First-principles data

When a slab cut parallel to the (0001) plane of Zn (with a thickness of about 7 Å) is calculated with PBEsol, the a-axis lattice constant is 2.612 angstrom, the mean nearest-neighbour (NN) spacing is 2.612 angstrom and the vertical distance between the top and bottom atoms is 4.693 angstrom.

We ran r2SCAN on a C-for-N substitution (next to 5 Hf and 1 Ti) in ordered Hf0.5Ti0.5N (space group P4/nmm) (6.25% C substitution) and found that its a-axis lattice constant is 3.120 angstrom, its c lattice constant is 8.807 angstrom, its average of the 6 shortest interatomic distances from the doping site is 2.212 angstrom and its relative change in volume per atom is 0.468 %.

When PbSiC2 (space group P3m1) is calculated with PBEsol, the a-axis lattice constant is 3.384 angstrom and the c lattice constant is 16.90 angstrom.

We ran PBE on BiCuOTe (space group P4/nmm) and found that its a-axis lattice constant is 4.061 angstrom and its c lattice constant is 9.733 angstrom. In the lab, it shows a = 4.039, c = 9.527 Å (293 K, neutron powder diffraction).